Simulation summary

LuYO3 in P3m1, (11-20) surface, 5.4 Å film / BLYP / electron affinity (EA) 0.9 eV
chalcopyrite copper aluminum disulfide, (110) slab, 5.7 Å slab / PBE+D3 / electron affinity (EA) 4.6 eV
zinc-blende ZnS in F-43m, (110) surface, 7.7 Å film / DFT (PBE) / electron affinity (EA) 3.7 eV [measured: electron affinity 3.8 eV ((110) face, photoemission ionisation energy minus band gap)]
Sc2InAlN4 in C2/m, (010) surface, 6.4 Å film / DFT (PBE) / electron affinity (EA) 3.5 eV
Li2GeO3 in Cmc21, (110) surface, 9.5 Å film / HSE06@PBE / electron affinity (EA) 2.1 eV
Al2PAs in P3m1, (11-20) surface, 6.0 Å film / DFT (PBE) / electron affinity (EA) 4.5 eV
GaAl2N3, (010) film, parent-cubic {110} orientation, thickness of about 14 Å, with replacement of the outermost aluminum by indium / DFT (PBE) / electron affinity (EA) 4.2 eV
Al4AsSb3 in R3m, (11-20) surface, 4.3 Å film / DFT (PBEsol) / electron affinity (EA) 3.8 eV
indium arsenide, (110) film, thickness ≈ 13 Å / PBE+D2 / electron affinity (EA) 4.4 eV
InGaAsSb in R3m, (11-20) surface, 4.4 Å film / DFT (PBE) / electron affinity (EA) 3.8 eV
platinum diselenide, sheet / DFT (PBEsol) / electron affinity (EA) 4.3 eV
MoSeTe in P-3m1, sheet, 3 layers / HSE06@PBE (remark: doubtful) / electron affinity (EA) 3.4 eV
silver bifluoride in R-3m, No. 166, (11-20) slab, 7.4 Å slab / DFT (PBEsol) / electron affinity (EA) 4.2 eV
alpha-cesium bifluoride, (100) slab, 15.3 Å slab / DFT-LDA / electron affinity (EA) 1.2 eV
bismuth oxyselenide in I4/mmm, No. 139, (101) slab, 7.4 Å slab / DFT (PBE) / electron affinity (EA) 2.9 eV
CdI2-type tin diselenide, sheet, 1L / DFT-LDA / electron affinity (EA) 5.5 eV [measured: SnSe2 (P-3m1): electron affinity 5.18 eV (n-type)]
3R-tungsten disulfide, sheet, 1L / DFT-LDA / electron affinity (EA) 4.0 eV
indium oxide, (0001) film, thickness ≈ 10 Å / RPBE / electron affinity (EA) 4.8 eV
ordered In0.5Ga0.5Se, sheet / DFT (PBEsol) (remark: doubtful) / electron affinity (EA) 4.4 eV
InGaSSe, Te_Se in a sheet, substitution level 1/9 / DFT (PBE) (remark: doubtful) / electron affinity (EA) 4.7 eV
HfZr2Se6 in P-31m, sheet, 1 layer / DFT-LDA / electron affinity (EA) 5.4 eV
orthorhombic tridymite (silica) in C222_1, No. 20, (110) slab, 13.2 Å slab / PBE+D3(BJ) / electron affinity (EA) 5.0 eV [measured: SiO2 (amorphous): electron affinity 0.9 eV (300 K, approximate)]
corundum-type indium sulfide, (0001) slab, 6.0 Å slab / DFT (PBEsol) / electron affinity (EA) 4.7 eV
In2AlAs3 in Imm2, No. 44, (100) slab, 8.4 Å slab / DFT (PBEsol) / electron affinity (EA) 4.0 eV
anhydrite II (calcium sulfate), (100) slab, 10.5 Å slab / PBE0@PBE / electron affinity (EA) 0.9 eV
SnSSe in P2_1/m, No. 11, sheet, layer count 2 / PBEsol+D3(BJ) / electron affinity (EA) 5.2 eV
gamma-triphosphorus pentanitride, (100) slab, 5.2 Å slab / DFT (PBEsol) / electron affinity (EA) 4.7 eV
GeSSe, sheet / r2SCAN meta-GGA (remark: doubtful) / electron affinity (EA) 5.6 eV
WSSe, sheet / DFT (PBE) (remark: doubtful) / electron affinity (EA) 3.2 eV
RbO in Immm, No. 71, (100) slab, 4.2 Å slab / DFT (PBEsol) / electron affinity (EA) 0.9 eV
Rh2O3(II)-type alumina, (100) slab, 3.5 Å slab / r2SCAN meta-GGA / electron affinity (EA) 2.8 eV [measured: Al2O3 (amorphous): electron affinity 3 eV]
ordered Mg0.25Zn0.75O in P3m1, No. 156, (11-20) slab, 4.9 Å slab / PBE+D3 / electron affinity (EA) 4.0 eV